{"formula": "trigonal Ba₃Pb₂Nb₄O₁₅", "sg": "P3m1", "xc": "mBEEF", "remark": "doubtful: it includes the strain energy of another functional's geometry", "enthalpy of formation [eV atom⁻¹]": -2.82}
{"formula": "trigonal Mg₅Zn₃O₈", "sg": "P3m1", "case": "Li_Mg (site 1 of 5), 1-in-15 replacement", "xc": "r2SCAN", "lattice constant a [Å]": 3.465, "unit cell dimension c [Å]": 17.02, "mean dopant-site bond length (CN = 5) [Å]": 2.118, "volume change per atom [%]": -0.321}
{"formula": "monoclinic Mn₃ReO₆", "sg": "P2₁/c", "measured": "ordered moment = 4.5 μB (for Mn, 10 K, powder neutron diffraction)", "xc": "PBEsol", "remark": "not the ground state; doubtful", "average DOS within approximately ±0.4 eV of the Fermi level [states/eV per atom]": 0.478, "spin polarisation in the vicinity of the Fermi level [%]": -6.76, "Voigt–Reuss–Hill shear modulus [GPa]": 55.75, "Young's modulus (Voigt–Reuss–Hill average) [GPa]": 151.7, "maximum spin magnetic moment on a single atom [Bohr magnetons]": 3.994, "ν_H": 0.360}
{"formula": "trigonal FeCoNi₂", "sg": "P3̄m1", "xc": "PET-OMat-S (machine-learned potential)", "V/N [Å³ per atom]": 11.0}
{"formula": "orthorhombic IrNiCu₂Al₄", "sg": "Cmm2", "case": "V_Ni⁰, 32-atom host supercell", "xc": "MS-PBEl", "average DOS within approximately ±0.4 eV of the Fermi level [states/eV per atom]": 0.289}
{"formula": "monoclinic In₂GaAlP₂As₂", "sg": "C2", "xc": "PBEsol", "V/N [Å³ per atom]": 23.9}
{"formula": "TiMnSb", "sg": "P4/nmm", "case": "(100) surface, 6.1 Å film", "xc": "PBEsol", "remark": "doubtful", "surface energy [J/m2]": 1.76}
{"formula": "tetragonal MoPt₄", "sg": "I4/mmm", "xc": "PBEsol", "elastic tensor component C33 [GPa]": 415.0, "elastic tensor component C44 [GPa]": 110.5, "ν_H": 0.333}
{"formula": "B1 MgO", "case": "Rh_Mg, 1-in-27 replacement", "xc": "LDA", "remark": "doubtful: it includes the strain energy of another functional's geometry", "substitution energy E_sub [eV]": 6.32}
{"formula": "Ta2Nb3VC3", "sg": "P3m1", "case": "Cr substituting for V, 1 in 4", "xc": "PBEsol", "average DOS within approximately ±0.4 eV of the Fermi level [states/eV per atom]": 0.480}
{"formula": "tetragonal Co₂B", "sg": "I4/mcm", "case": "Ni_Co, 1-in-16 replacement", "xc": "PET-OMat-S (machine-learned potential)", "substitution energy E_sub [eV]": 0.07}
{"formula": "tetragonal Ca₂CuFeO₃S", "sg": "P4/nmm", "case": "(100) surface, 5.6 Å thin film", "xc": "PBEsol", "vacuum work function [eV]": 3.59}